monoclinic SnGeSi2O8 [P2/m, No. 10] ([010] axis strained uniaxially by +3%) was studied in rigid-ion Morse (force field), where its volume equals 9.6 Å³ per atom. Al2S2Se [P-3m1] was studied in DFT-LDA (remark: doubtful: the gap is so narrow that the bands may be inverted), where its mean electron effective mass equals 0.22 electron masses. Within DFT (PBE), SrAg2Si2 [I4/mmm] is found to have a lattice constant a of 4.418 Å, a lattice constant c of 10.52 Å, a density of 5.816 g/cm³, a mean distance to the nearest neighbour of 2.663 Å, a shortest distance from Ag to its first shell of neighbours of 2.647 Å and a longest distance from Ag to its first shell of neighbours of 2.647 Å. Experiment gives it a = 4.38, c = 10.48 Å and a density of 5.94 g/cm³ (ThCr2Si2 type, X-ray density, X-ray diffraction). Zn5Se4Te [I-4m2] (+3% shear strain between [110] and [001]) was studied in r2SCAN meta-GGA, where its mean distance to the nearest neighbour equals 2.472 Å, its shortest distance from Zn to its first shell of neighbours equals 2.456 Å and its longest distance from Zn to its first shell of neighbours equals 2.611 Å. Within HSE06@PBE, orthorhombic Sn5S4Se [Immm, No. 71] (remark: doubtful: the step to a band edge, which was taken from another method's bands, may not hold here) is found to have a computed band gap of 0.27 eV. Experimentally, SnS0.8Se0.2 (alloy, orthorhombic, Pnma) has a smallest direct gap of 1.2 eV (film, UV-Vis transmission). Within DFT (PBEsol), trigonal Cd6S5Se [P3m1, No. 156] (remark: doubtful) is found to have a mean electronic relative permittivity of 6.851 and a long-wavelength refractive index (mean over directions) of 2.618. Within PET-MAD-S 1.6+D3(BJ) (machine-learned potential), orthorhombic perovskite lanthanum yttrium oxide is found to have a volume of 15.1 Å³ per atom. Within DFT (PBEsol), rhombohedral Mo4W2TaTi [R-3m, No. 166] (-1% isotropic strain within the (0001) plane) is found to have a volume of 15.5 Å³ per atom. Within DFT (PBEsol), orthorhombic SnZnAg6 [Pmm2, No. 25] (+1.2% isotropic strain within the (100) plane) is found to have a density of states within about 0.2 eV of the Fermi level of 0.327 states/eV per atom and a mean in-plane stress, positive in tension of 1.700 GPa. Li2AuGa [F-43m] (at 5 GPa) was studied in DFT (PBE) (remark: without LO-TO splitting), where its highest zone-center phonon frequency equals 417 cm⁻¹. Within DFT (PBEsol), InAuS3 [C2/c] (-1.2% biaxial strain in the (100) plane) is found to have a hole mass (harmonic mean over directions) of 2.394 m_e. rhombohedral AlGaP2 [R3m, No. 160] (-1.5% isotropic strain within the (0001) plane) was studied in DFT (PBEsol), where its volume equals 20.4 Å³ per atom. tetragonal CuCo3 [I4/mmm, No. 139] (+1.6% isotropic strain within the (110) plane) was studied in DFT (PBEsol), where its computed band gap equals 0.00 eV. trigonal Al2B2N3Sb [P3m1, No. 156] (under 20 GPa) was studied in DFT (PBEsol), where its change in volume equals -9.591 %. Within PET-OMat-S (machine-learned potential), cubic nickel antimonide [Fm-3m, No. 225] is found to have an energy relative to the P63/mmc structure of 272.7 meV/atom. BAs [P63/mmc] (-1% biaxial strain in the (0001) plane) was studied in DFT-LDA, where its lowest optical phonon at the zone centre (negative if imaginary) equals 22.68 cm⁻¹. rhombohedral InScO3 [R-3, No. 148] (biaxially strained by +1% in the (0001) plane, cell otherwise fixed) was studied in DFT (PBEsol), where its lowest optical phonon at the zone centre (negative if imaginary) equals 124.5 cm⁻¹, its mean electronic relative permittivity equals 4.468, its long-wavelength refractive index (mean over directions) equals 2.114 and its birefringence (extraordinary less ordinary index) equals -0.168. Within MACE-MPA-0 (machine-learned potential), trigonal BeCdSeTe [P3m1, No. 156] is found to have a lowest optical phonon at the zone centre (negative if imaginary) of 52.91 cm⁻¹. Within HSE06 hybrid DFT, tellurium-I (+2% isotropic strain within the (0001) plane) is found to have a computed band gap of 0.79 eV. In experiments on unstrained Te (hexagonal, P3121), the band gap is 0.33 eV. Within PBE+SOC, cubic lead titanate [Pm-3m, No. 221] is found to have a computed band gap of 1.57 eV. Within r2SCAN+D3(BJ), orthorhombic germanium disulfide [Ibam, No. 72] (in the unit cell of SiS2) is found to have a mean distance to the nearest neighbour of 2.208 Å and a mean distance from the Ge site to its 4 nearest neighbours of 2.208 Å. KTlBr2 [P-3m1] was studied in PET-MAD-S 1.6 (machine-learned potential), where its elastic constant C44 equals 11.32 GPa, its Poisson's ratio (Hill average) equals 0.310, its longitudinal speed of sound in a polycrystal equals 2.389 km/s, its transverse speed of sound in a polycrystal equals 1.254 km/s and its elastic Debye temperature equals 125.3 K. Within GFN1-xTB (tight binding), tetragonal Sn2Ge5Si [I-42m, No. 121] (+1% isotropic strain within the (001) plane) is found to have a volume of 25.9 Å³ per atom. Within DFT (PBE), hexagonal ReW2TaS8 [P-6m2, No. 187] (remark: doubtful: it includes the strain energy of another functional's geometry) is found to have a formation energy of -0.80 eV per atom.